{"formula": "LiAg₃Cl₂Br₂", "sg": "P4mm", "case": "+1% uniaxial strain along [100]", "xc": "GFN1-xTB (tight binding)", "average volume per atom [A^3/atom]": 22.4}
{"formula": "tin carbide", "sg": "P6̄m2", "xc": "r²SCAN", "calculated energy band gap [eV]": 0.54}
{"formula": "ordered K₀.₅Li₀.₅TaO₃", "sg": "R3", "case": "+1.5% biaxial strain in the (0001) plane", "xc": "SevenNet-l3i5 (machine-learned potential)", "average volume per atom [A^3/atom]": 13.1}
{"formula": "intermetallic Co₂HfGa₂", "sg": "I4/mmm", "case": "+2% uniaxial strain along [001]", "xc": "LDA", "electronic density of states near the Fermi level (within about 0.2 eV) [states/eV per atom]": 0.634}
{"formula": "CaCu5-type LaCo₅", "case": "+0.5% uniaxial strain along [1-100]", "xc": "GGA-PBEsol", "average volume per atom [A^3/atom]": 13.9, "experimental value": "unstrained LaCo5 (P6/mmm): volume = 14.96 Å³/atom (diffraction)"}
{"formula": "ordered NbW₀.₅Mo₀.₅Se₄", "sg": "Pmm2", "case": "+0.5% biaxial strain in the (010) plane", "xc": "r2SCAN+D3(BJ)", "average volume per atom [A^3/atom]": 21.4}
{"formula": "aluminum nitride", "sg": "P6₃/mmc", "case": "-0.75% uniaxial strain along [11-20]", "xc": "PET-MAD-S 1.6 (machine-learned potential)", "average volume per atom [A^3/atom]": 8.3, "experimental value": "unstrained AlN (P63mc): volume = 10.43 Å³/atom (diffraction)"}
{"formula": "3R-gallium(II) selenide", "case": "-1.6% biaxial strain in the (0001) plane", "xc": "SevenNet-0+D3(BJ) (machine-learned potential)", "strain energy [meV atom⁻¹]": 3.923, "average of the two in-plane principal stresses (tension taken as positive) [GPa]": -1.627}